Q: What does SevenNet-l3i5 (machine-learned potential) give for ordered Y3Sc0.5Al0.5N4 in P2/m, #10?
A: The atomic volume is 13.7 Å³ per atom.

Experimentally, unstrained C2H8FN4O4P (Cc) has a volume of 9.40 Å³/atom (120 K, diffraction).
Q: What does SevenNet-0+D3(BJ) (machine-learned potential) give for C2H8FN4O4P in Cc (-1% uniaxial strain along [001])?
A: The atomic volume is 9.2 Å³ per atom.

Task: estimate the SevenNet-0 (machine-learned potential) result for Al2CoPd6 in Fmmm, #69 (remark: doubtful: it relaxed to a cell whose proportions differ from the given one's by over 8%).
Answer: atomic volume 14.5 Å³ per atom

Task: estimate the r2SCAN result for SnInMgSb in P4mm, #99 (uniaxial strain ε = +0.75% along [001]).
Answer: atomic volume 25.8 Å³ per atom

Task: estimate the PBEsol result for Pd6RhMn in Fmmm, #69.
Answer: atomic volume 14.3 Å³ per atom

Task: estimate the PBEsol result for LiCoC4O4 in P-43m (at 2 GPa).
Answer: atomic volume 16.4 Å³ per atom

Q: What does PBEsol give for AgCuSc2O4 in C2/m, #12 (pressure: 1.5 GPa)?
A: The atomic volume is 12.9 Å³ per atom.

Q: What does PBEsol give for Au2SrBa3O in Cmmm, #65?
A: The atomic volume is 31.2 Å³ per atom.

Q: What does MACE-MPA-0 (machine-learned potential) give for AgMn2 in I4/mmm, #139 (remark: not the ground state)?
A: The atomic volume is 14.7 Å³ per atom.

Task: estimate the r2SCAN result for ordered Mg0.2Cd0.4Hg0.4Te in Imm2, #44 (ε_biax = +3% in the (001) plane).
Answer: atomic volume 35.6 Å³ per atom

Task: estimate the r2SCAN result for Mn3Nb2Zr in I4/mmm, #139.
Answer: atomic volume 14.7 Å³ per atom

Task: estimate the rev-vdW-DF2 result for β-KrF2 in P42/mnm (at 1 GPa).
Answer: atomic volume 18.9 Å³ per atom

Q: What does HSE06 give for ordered NbMo2.5W2.5 in P2/c, #13 (ε_biax = +0.5% in the (001) plane)?
A: The atomic volume is 16.0 Å³ per atom.

Task: estimate the r2SCAN+rVV10 result for Sc2SeTe2 in R3m, #160 (ε_biax = +2.4% in the (0001) plane).
Answer: atomic volume 28.9 Å³ per atom

Q: What does PET-MAD-S 1.6 (machine-learned potential) give for Ti2Hg3Rb2S8 in P-1, #2?
A: The atomic volume is 28.1 Å³ per atom.

Q: What does r2SCAN give for ordered Ba0.5Sr0.5ZrO3 in Pmm2, #25?
A: The atomic volume is 14.6 Å³ per atom.

Task: estimate the MACE-MPA-0 (machine-learned potential) result for Nb5B6 in Cmmm, #65 (ε_biax = -0.5% in the (001) plane).
Answer: atomic volume 10.9 Å³ per atom

Q: What does SevenNet-l3i5 (machine-learned potential) give for GePbC in Ima2, #46 (pressure: 9 GPa)?
A: The atomic volume is 17.5 Å³ per atom.

Task: estimate the r2SCAN result for NiMo2W in R-3m, #166.
Answer: atomic volume 14.7 Å³ per atom

Q: What does rVV10 give for C4H8N2O2Se in P-1, #2 (uniaxial strain ε = -1.5% along [010])?
A: The atomic volume is 9.6 Å³ per atom.

Q: What does r2SCAN give for Cr8Co6PdPt in P2/m?
A: The atomic volume is 12.3 Å³ per atom.

Q: What does HSE06+D3 give for CH7P7O4 in Pc, #7?
A: The atomic volume is 14.8 Å³ per atom.

In experiments on unstrained Ga2Se3 (Cc), the volume is 24.56 Å³/atom (diffraction).
Task: estimate the PBEsol result for β-gallium(III) selenide in Cc, #9 (uniaxial strain ε = +2% along [001]).
Answer: atomic volume 24.7 Å³ per atom

Q: What does PET-OMat-S (machine-learned potential) give for AuPd2Pt in P4/mmm, #123 (ε_biax = +2% in the (001) plane)?
A: The atomic volume is 16.1 Å³ per atom.